Computed values

In the lab, SrTaO2N (perovskite, I4/mcm) shows an optical gap of 2.1 eV (powder, 298 K, diffuse reflectance onset). At the DFT-HSE06 level, strontium tantalum oxynitride (P-1, no. 2) shows a calculated E_g of 4.70 eV.
According to r²SCAN+rVV10, Ag2LiTaTe4 (P-42m, no. 111) has a calculated E_g of 1.04 eV.
At the DFT-PBE level, Ho4B2O9 (P1) (remark: 4f levels left out) shows a calculated E_g of 4.59 eV.
According to DFT-r2SCAN, B2O12Ta3Tl3 (P-62m, no. 189) has a calculated E_g of 2.69 eV.
According to DFT-HSE06, CsI6KSn (I-4, no. 82) has a calculated E_g of 1.32 eV.
According to DFT-r2SCAN, B2Be2Nb3Ta (Pmm2, no. 25) has a calculated E_g of 0.00 eV.
According to DD-r²SCANH with spin-orbit coupling, Ba2GeO6Zr (Fm-3m, no. 225) has a calculated E_g of 6.55 eV.
According to r²SCAN+U, CsZnFeF6 (Imma) has a calculated E_g of 2.82 eV.
According to DFT-HSE06, Cd4CsSb3 (R-3m, no. 166) has a calculated E_g of 0.00 eV.
At the DFT-r2SCAN level, C7H5N3S2 (P1) shows a calculated E_g of 3.33 eV.
At the DFT-HSE06 level, BaMgS4Si (I222, no. 23) shows a calculated E_g of 4.43 eV.
According to DFT-r2SCAN, LiTaRu2 (Fm-3m) has a calculated E_g of 0.00 eV.
According to DFT-HSE06, CaMg2Si2Sr (Pmn2_1, no. 31) has a calculated E_g of 0.32 eV.
According to DFT-r2SCAN, Ga4SrYb (P6/mmm, no. 191) has a calculated E_g of 0.00 eV.
At the DFT-HSE06 level, F6HfRa (R-3m, no. 166) shows a calculated E_g of 9.24 eV.
Experimentally, Cu2S3Si (Cc) has a band gap of 2.56 eV (powder). According to DD-r²SCANH with spin-orbit coupling, monoclinic Cu2S3Si (Cc, no. 9) has a calculated E_g of 2.56 eV.
At the DFT-HSE06 level, Rb2PtH6 (Fm-3m) shows a calculated E_g of 5.05 eV.
At the HSEsol level, Ag2KNbS4 (I-42m, no. 121) shows a calculated E_g of 1.50 eV.
According to DD-r²SCANH, LiPO3 (C2/c) has a calculated E_g of 10.68 eV.
At the DFT-PBEsol level, AgAuS (Pbcm, no. 57) shows a calculated E_g of 1.35 eV.
At the DFT-r2SCAN level, Ag4GePr (R3m, no. 160) (remark: 4f levels left out) shows a calculated E_g of 0.00 eV.
At the DFT-r2SCAN level, CuMn2Na3Te4 (Cm, no. 8) shows a calculated E_g of 1.68 eV.
At the DFT-r2SCAN level, F10Ge2Pb (P-1, no. 2) shows a calculated E_g of 6.09 eV.
According to DFT-r2SCAN, HfSbSnTa5 (Pmm2, no. 25) has a calculated E_g of 0.00 eV.
At the DFT-r2SCAN level, FeKLiSe2 (I-4m2, no. 119) shows a calculated E_g of 0.26 eV.
According to DFT-HSE06, Rb2Li2SnO4 (C2/m) has a calculated E_g of 4.32 eV.
At the DFT-HSE06 level, F5IMnSr2 (Immm, no. 71) shows a calculated E_g of 5.42 eV.
According to r²SCAN+rVV10, Ca4OCl6 (P63mc) has a calculated E_g of 6.09 eV.
According to HSEsol, NbS4 (I4/mcm) has a calculated E_g of 0.00 eV.
According to DFT-HSE06, NaO6OsPr2 (P2_1/c, no. 14) (remark: 4f levels left out) has a calculated E_g of 2.67 eV.
According to DFT-HSE06, alphaII-vanadyl phosphate has a calculated E_g of 3.10 eV.
At the DFT-HSE06 level, Cl2TeTh (Pnma, no. 62) shows a calculated E_g of 2.33 eV.